Task: estimate the DFT-r2SCAN result for NaSn5 (P-42_1m, no. 113).
Answer: formation energy -0.07 eV atom⁻¹

Task: estimate the DFT-PBE result for NbWCN (P3m1, no. 156).
Answer: cell volume per atom 10.8 Å³ per atom

Q: What does DFT-PBEsol give for MgCu2ZnO4 (Pm, no. 6)?
A: The cell volume per atom is 11.5 Å³ per atom.

Task: estimate the DFT (LDA) result for Zn8S3Se3Te2 (P3m1, no. 156).
Answer: lowest zone-center optical phonon frequency (negative if imaginary) 24.64 cm⁻¹

Task: estimate the DFT-PBEsol result for Cu2GaScO4 (P-3m1).
Answer: formation energy -1.90 eV atom⁻¹

Q: What does DFT (LDA) give for ZnTiBr6 (R-3)?
A: The formation energy is -1.35 eV atom⁻¹.

Task: estimate the DFT (LDA) result for Hf2SiN4 (Cc, no. 9).
Answer: reciprocal of the direction-averaged inverse hole effective mass 2.462 mₑ

Task: estimate the DFT-PBEsol result for MnZn2O3 (Cm, no. 8).
Answer: cell volume per atom 12.1 Å³ per atom

Q: What does PET-OMat-S (machine-learned potential) give for ZrHf3N4 (Cmmm)?
A: The formation energy is -1.81 eV atom⁻¹.

Q: What does DFT-PBEsol give for CsCl-type CoGa (-4.5% equibiaxial strain in (001))?
A: The density of states within about 0.2 eV of the Fermi energy is 0.486 states/eV per atom, the avg. Fermi velocity vF is 4.223 10⁵ m/s, the ΔE vs. the undeformed cell is 16.80 meV atom⁻¹ and the mean in-plane normal stress in the tension-positive convention is -5.805 GPa.

Q: What does MACE-MPA-0 (machine-learned potential) give for Li8SnO6 (P63cm)?
A: The shear modulus (VRH average) is 42.57 GPa, the polycrystalline Young's modulus (Hill) is 106.8 GPa, the C11 is 127.8 GPa, the C12 is 52.40 GPa, the C13 is 44.64 GPa and the C33 is 115.8 GPa.

Q: What does PBE+D3(BJ) give for As2P5I3 (Cm, no. 8) (at 2 GPa)?
A: The a is 13.94 Å, the b lattice parameter is 3.412 Å, the lattice parameter c is 10.58 Å, the D_calc is 4.877 g/cm3, the ⟨dNN⟩ is 2.478 Å and the shortest P–neighbor distance in the first coordination shell is 2.190 Å.

Q: What does LAK give for MgGe2TiTe5 (P3m1, no. 156) (+2.25% shear deformation between [1-100] and [0001])?
A: The density of states within about 0.2 eV of the Fermi energy is 0.316 states/eV per atom, the near-EF spin polarization is 54.12 % and the maximum atom-resolved spin moment is 0.363 μB.

Task: estimate the MEAM (force field) result for Fe2CoNi2 (I4mm).
Answer: lowest zone-center optical phonon frequency (negative if imaginary) 115.2 cm⁻¹

Q: What does DFT (LDA) give for a sheet of In2SbAsSe3Te3 (on the lattice of Ga2SbAsSe3Te3) (remark: doubtful)?
A: The electron affinity χ is 4.90 eV.

Task: estimate the RPBE result for beta-Sn3N4 (remark: doubtful: it includes the strain energy of another functional's geometry).
Answer: formation energy 0.47 eV atom⁻¹

Task: estimate the DFT-PBE result for A-type La2O3 (uniaxially strained by +2% along [0001], zero transverse strain).
Answer: ΔE vs. the undeformed cell 2.337 meV atom⁻¹ and uniaxial tensile stress (negative in compression) 2.516 GPa

Task: estimate the PET-OMat-S (machine-learned potential) result for MnFe2Ni (C2/m, no. 12).
Answer: cell volume per atom 11.2 Å³ per atom

Q: What does DFT-PBEsol give for In2Ga5AlN8 (Cm, no. 8)?
A: The electron band mass is 0.14 mₑ.

Q: What does r2SCAN+rVV10 give for Sn4Si4C5Ge3 (P3m1) (+2.4% biaxial strain in the (0001) plane, other dimensions held)?
A: The density of states within about 0.4 eV of the Fermi energy is 0.142 states/eV per atom.

Q: What does DFT-PBEsol give for LuAuAl (F-43m) (remark: without LO-TO splitting)?
A: The ω_max(Γ) is 208 cm⁻¹.

Q: What does PBE0+D3(BJ)-ATM give for AgCuI2 (P3m1, no. 156)?
A: The computed min. direct gap is 3.159 eV.

Q: What does DFT-PBE give for Ti2Cr2AlN3 (P63mc) (-4.5% biaxial strain in the (0001) plane)?
A: The cell volume per atom is 10.2 Å³ per atom.

Task: estimate the rev-vdW-DF2 result for Sc2Ge2Te5 (P-3m1, no. 164) (+4.5% shear deformation between [1-100] and [0001]).
Answer: ⟨dNN⟩ 2.909 Å, shortest Sc–neighbor distance in the first coordination shell 2.839 Å and longest Sc–neighbour distance in the first coordination sphere 3.086 Å

Task: estimate the DFT-PBE result for ordered TlCl0.8I0.2 (P4/mmm, no. 123).
Answer: cell volume per atom 35.5 Å³ per atom

Q: What does DFT (LDA) give for TlCl (Pm-3m)?
A: The reciprocal of the direction-averaged inverse hole effective mass is 0.293 mₑ.
In experiments on TlCl (Pm-3m), the hole mass is 0.98 m_e (CsCl structure, along perpendicular, polaron mass, X point).

Q: What does PET-OMAD-S (machine-learned potential) give for Sr2InVS6 (Pmm2) (at 8 GPa)?
A: The cell volume per atom is 20.8 Å³ per atom.

Q: What does LAK give for rock-salt EuO ([111] axis strained uniaxially by -0.5%)?
A: The cell volume per atom is 16.7 Å³ per atom.
In experiments on unstrained EuO (Fm-3m), the volume is 17.01 Å³/atom (diffraction).

Task: estimate the DFT-PBEsol result for NiAg (Cmmm, no. 65).
Answer: magnetic moment per atom 0.11 μB per atom

Task: estimate the DFT-r2SCAN result for Hf3Si3N8 (Imm2) (at 4 GPa).
Answer: a 5.679 Å, b lattice parameter 6.139 Å, lattice parameter c 8.769 Å, D_calc 7.950 g/cm3, ⟨dNN⟩ 1.858 Å and shortest Hf–neighbor distance in the first coordination shell 2.021 Å

Task: estimate the DFT-r2SCAN result for HfMoCN (P3m1, no. 156).
Answer: density of states within about 0.2 eV of the Fermi energy 0.618 states/eV per atom and avg. Fermi velocity vF 3.452 10⁵ m/s

Q: What does PET-OMat-S (machine-learned potential) give for Z phase (NbCrN) ((001) biaxial strain, ε∥ = +2.4%, ε⊥ = 0)?
A: The ΔE vs. the undeformed cell is 26.81 meV atom⁻¹ and the mean in-plane normal stress in the tension-positive convention is 14.81 GPa.